Computed values

crystal & space group & case & experiment & functional & cell volume per atom [Å³/atom] \\
\hline
CuAu-ordered GaAlAs2 & P-4m2, tetragonal & - & - & r2SCAN & 22.9 \\
Cu2InGaO4 & C2/m, monoclinic & at 7.5 GPa & - & LDA & 11.5 \\
beta-silicon nitride & P63/m, hexagonal & started as P63 & volume = 10.42 Å³/atom (diffraction) & AM05 & 10.5 \\
Zr3TiO8 & Pmmm & - & - & rigid-ion Morse (force field) & 10.8 \\
Re2AgIn & P4/mmm & - & - & PBE & 16.9 \\
MgCdCu4Si2Se8 & Pm, monoclinic & -2% biaxial strain in the (001) plane & - & CHGNet 0.3.0 (machine-learned potential) & 22.7 \\
MgCdF4 & Cmmm, orthorhombic & -1.5% biaxial strain in the (010) plane & - & LDA & 12.4 \\
CrTaC2 & R-3m, rhombohedral & - & - & SevenNet-0 (machine-learned potential) & 10.0 \\
Co9Mn5 & P3m1 & - & - & PBEsol & 10.1 \\
Mg2SSe & P3m1, trigonal & - & - & PBEsol & 24.3 \\
GaTa & Cmmm, orthorhombic & - & - & MACE-MPA-0 (machine-learned potential) & 16.8 \\
SnSi11 & Cm, monoclinic & at 4 GPa & - & r2SCAN & 21.9 \\
cubic perovskite barium titanate & - & - & volume = 13.14 Å³/atom (298 K, diffraction) & PBE & 13.1 \\
KLaGeO4 & P4/nmm, tetragonal & - & - & MACE-MPA-0 (machine-learned potential) & 14.2 \\
CsInOS & Pmm2, orthorhombic & at 3 GPa & - & MACE-MPA-0 (machine-learned potential) & 26.2 \\
BaSrTi2O6 (BST50) & Fm-3m, cubic & -0.5% uniaxial strain along [110] & - & r2SCAN & 12.4 \\
PtCuAl4 & P4/mmm, tetragonal & - & - & MACE-MPA-0 (machine-learned potential) & 17.1 \\
Na2CuF4 & P21/c, monoclinic & +3% uniaxial strain along [010] & unstrained Na2CuF4 (P21/c): volume = 12.26 Å³/atom (diffraction) & PBE & 13.1 \\
MgCd2Zn3O6 & P3m1, trigonal & - & - & MACE-MPA-0 (machine-learned potential) & 13.8 \\
CoNiGeSi & Pmmm, orthorhombic & at 3 GPa & - & PBEsol & 11.3 \\
MoPF & P-6m2, hexagonal & - & - & vdW-DF & 16.3 \\
MgHfTiO5 & Amm2 & - & - & SevenNet-0 (machine-learned potential) & 12.6 \\
Ta2Nb4C3 & P-3m1, trigonal & +0.75% uniaxial strain along [1-100] & - & SevenNet-l3i5 (machine-learned potential) & 14.3 \\
NbMoTe4 & P-6m2, hexagonal & - & - & rev-vdW-DF2 & 25.9 \\